First-principles data

## tellurium (Te) (P3$_{1}$21, #152), -0.5% axial strain in the [0001] direction
PBEsol+D3(BJ) results
remark: doubtful: it relaxed to a cell whose proportions differ from the given one's by over 8%
volume: 31.0 Å³/atom
measured: unstrained Te (P3121): volume = 33.99 Å³/atom (diffraction)

## SrTa2O6 (P-31m)
MS2 results
formation energy: -3.01 eV/atom

## ScTiW$_{4}$ intermetallic (F$\bar{4}$3m, #216)
HSE12s results
calculated band gap: 0.00 eV

## LaMn$_{2}$Ge$_{2}$N (Cmmm, #65)
GGA-PBEsol results
formation energy: -0.61 eV/atom

## InBP$_{2}$ (Pmc2$_{1}$, #26)
PET-OMAD-S (machine-learned potential) results
elastic Debye temperature: 447.5 K

## ScPb$_{2}$TaO$_{6}$ (scandium lead tantalum oxide) (Amm2, #38)
GGA-PBEsol results
volume: 13.6 Å³/atom

## Ti3V3C4Si2 (P3m1), on the lattice of Ti3Ta3C4Si2
GGA-PBEsol results
density of states within about 0.4 eV of the Fermi level: 0.496 states/eV per atom

## Rb2P2SO5 (Imm2)
r²SCAN results
hole mass (harmonic mean over directions): 1.854 m_e

## Ca2VO3 (Immm)
HSE results
longest distance from O to its first shell of neighbours: 2.405 Å

## VSn$_{2}$S$_{3}$Se$_{3}$ (R3, #146), (0001) biaxial strain, ε = -1.2%
rVV10 results
density of states within about 0.2 eV of the Fermi level: 0.321 states/eV per atom
energy relative to the unstrained cell: 2.651 meV/atom
mean in-plane stress, positive in tension: -1.472 GPa

## Na$_{2}$PbHgCl$_{6}$ (sodium lead mercury chloride) (R3, #146), -0.75% axial strain in the [1$\bar{1}$00] direction
SOGGA results
mean electronic relative permittivity: 3.869
long-wavelength refractive index (mean over directions): 1.967

## CsPdO$_{6}$Br (P312, #149), lattice parameters set to CsPdO$_{6}$I values
GGA-PBEsol results
calculated smallest direct gap: 1.135 eV